First-principles data

crystal	symmetry	system	measured	functional	remark	result
FeMg<sub>12</sub>Li<sub>3</sub>O<sub>16</sub>	Im-3m	-	-	r²SCAN+U	-	formation energy -2.72 eV/atom
Be<sub>17</sub>Ca<sub>12</sub>O<sub>29</sub>	F-43m	-	-	r²SCAN	-	formation energy -2.60 eV/atom
Hf2Ta4Rh7Sb7	P1	(110) surface	-	r²SCAN	may be polar	surface energy 1.81 J/m2
ordered CaSe<sub>0.5</sub>S<sub>0.5</sub>	P3m1	-	-	HSE06	-	theoretical least direct gap 3.58 eV; theoretical band gap with spin-orbit coupling 2.51 eV
chromous chloride (CrCl<sub>2</sub>)	C2/m	-	CrCl2 (distorted rutile, Pnnm): ordered moment 3.86 μB (for Cr)	r²SCAN+U+rVV10	-	largest atomic moment 3.44 μB; magnetisation 0.00 T; lead of parallel spins over the best other order -16 meV per magnetic atom
α′-P4Se3	Pnma	(001) surface	-	r²SCAN+rVV10	-	surface energy 0.16 J/m2
indium tungstate (In<sub>2</sub>W<sub>3</sub>O<sub>12</sub>)	Ia-3d	-	-	r²SCAN	-	density 5.51 g/cm³; energy above competing phases 55 meV/atom; cohesive energy 5.82 eV/atom
Pt13Te15	R3m	(0001) surface, slab: large	-	the study of adsorption in BEEF-vdW (on RPBE's structures)	-	spread of the adsorption energy of OH over BEEF-vdW's ensemble 0.11 eV; spread of the adsorption energy of OOH over BEEF-vdW's ensemble 0.27 eV; spread of the adsorption energy of OH less that of OOH over BEEF-vdW's ensemble 0.18 eV
cubic perovskite strontium ferrate(IV)	Pm-3m	-	ordered moment 2.7 μB (cubic perovskite, for Fe, 77 K, stoichiometric, helical order), saturation moment per atom 0.7 μB (in a saturating field, 4 K, pulsed-field magnetization along [111])	r²SCAN+U	-	largest atomic moment 3.50 μB; magnetisation 0.82 T; size of the spin polarisation at Fermi level 97 %; lead of parallel spins over the best other order 28 meV per magnetic atom
Ca<sub>2</sub>Li<sub>2</sub>IF<sub>5</sub>	P4/nmm	-	-	G0W0 with the Bethe-Salpeter equation (from r²SCAN)	-	energy of the lowest direct exciton by G0W0 and the Bethe-Salpeter equation 6.39 eV; theoretical binding energy of the exciton that the optical gap counts 0.73 eV
V<sub>3</sub>LaCa<sub>4</sub>O<sub>13</sub>	P2<sub>1</sub>/m	-	-	r²SCAN+U	-	volume 13.9 Å³/atom
Sr2MgOsSi2	P4/nmm	-	-	PBEsol	-	volume 23.4 Å³/atom